Computed values

Within DFT (PBEsol), CuNi₃Zn₄ (#139) is found to have a cell volume per atom of 11.7 Å3/atom.

Within DFT (PBE), GaAl (#164) (under biaxial strain of +3.6% in the (0001) plane) is found to have a cell volume per atom of 18.1 Å3/atom.

Hf₃NbN₄ (#166) (under biaxial strain of -2% in the (0001) plane) was studied in PET-OMAD-S (machine-learned potential), where its cell volume per atom equals 10.9 Å3/atom.

Ca₂BiTaO₆ (#25) was studied in rVV10, where its cell volume per atom equals 16.8 Å3/atom.

W4Se7Te (P3m1) (-3.6% biaxial strain in the (0001) plane) was studied in GFN1-xTB (tight binding), where its cell volume per atom equals 17.7 Å3/atom.

Zn₂SnSiO₆ (#146) (under biaxial strain of +1.6% in the (0001) plane) was studied in rigid-ion Morse (force field), where its cell volume per atom equals 10.4 Å3/atom.

Experiment gives unstrained NiZn (Pm-3m) a volume of 12.30 Å³/atom (diffraction). Within DFT (PBEsol), β-NiZn (Pm-3m) (-2.4% uniaxial strain along [001]) is found to have a cell volume per atom of 11.5 Å3/atom.

Experiment gives Au (Fm-3m) a volume of 16.88 Å³/atom (293 K, diffraction). Within LAK, Au (Im-3m) is found to have a cell volume per atom of 19.3 Å3/atom.

In experiments on HfNiSn (F-43m), the volume is 18.77 Å³/atom (diffraction). Within DFT (PBE), half-Heusler HfNiSn is found to have a cell volume per atom of 19.1 Å3/atom.

MgZn₃O₄ (#25) (+0.8% uniaxial deformation along [100]) was studied in PET-OMat-S+D3(BJ) (machine-learned potential), where its cell volume per atom equals 12.1 Å3/atom.

Within SevenNet-l3i5+D3(BJ) (machine-learned potential), Li₈ZrO₆ (#148) is found to have a cell volume per atom of 8.8 Å3/atom.

Within MACE-MPA-0 (machine-learned potential), HfZr2O6 (P-3m1) is found to have a cell volume per atom of 11.3 Å3/atom.